BaSr$_{2}$Zn$_{3}$O$_{6}$ [C2, No. 5] by DFT (LDA) -> volume 14.9 Å³/atom
TiSnSi$_{2}$O$_{8}$ [P3, No. 143], P3 ordered phase, 50% dissimilar pairs by DFT-PBE -> density 2.479 g/cm³, mean distance to the nearest neighbour 1.700 Å, lattice constant a 5.365 Å, lattice constant c 18.85 Å
MgCd$_{2}$ZnS$_{4}$ [Pm, No. 6], under biaxial strain of -1.2% in the (001) plane by PET-OMat-S (machine-learned potential) -> volume 23.6 Å³/atom
CoRu$_{2}$Ni [P$\bar{6}$m2, No. 187] by PET-OMat-S (machine-learned potential) -> lowest optical phonon at the zone centre (negative if imaginary) 114.6 cm⁻¹
Zn$_{2}$SSe [P$\bar{4}$m2, No. 115], +2.4% (110) biaxial strain, out-of-plane dimension fixed by PET-OMat-S+D3(BJ) (machine-learned potential) (remark: without LO-TO splitting) -> top optical phonon 268 cm-1
MgZnO$_{2}$ [P3m1, No. 156], under biaxial strain of +1.5% in the (0001) plane by LDA+U -> energy relative to the unstrained cell 2.692 meV/atom, mean in-plane stress, positive in tension 2.680 GPa
Pt$_{2}$SSe$_{3}$ [P2$_{1}$/m, No. 11] by vdW-DF-cx (remark: doubtful: it relaxed to a cell whose proportions differ from the given one's by over 8%) -> density of states within about 0.4 eV of the Fermi level 0.202 states/eV per atom
RbInS$_{2}$ [I$\bar{4}$2d, No. 122], P = 3 GPa by DFT-PBEsol -> hole mass (harmonic mean over directions) 0.607 m_e
AlNbRu6 [P4/mmm], +2.4% biaxial strain in the (001) plane by DFT-r2SCAN -> lattice constant a 3.953 Å, lattice constant c 7.342 Å, density 10.52 g/cm³, mean distance to the nearest neighbour 2.674 Å, shortest distance from Nb to its first shell of neighbours 2.745 Å, longest distance from Nb to its first shell of neighbours 2.795 Å
AuNiPdSn [P3m1, No. 156] by revPBE -> energy of formation 0.17 eV/atom
bismuth antimonate [Cmmm, No. 65] by DFT-PBE (remark: without LO-TO splitting) -> top optical phonon 664 cm-1; vs experiment: BiSbO4 (C2/c): highest zone-centre phonon 783 cm⁻¹ (powder, Raman)
YInGa$_{4}$Al$_{2}$N$_{8}$ [Pm, No. 6], ε_[100] = -2.4%, uniaxial by DFT-PBE -> mean electron mass 0.20 m_e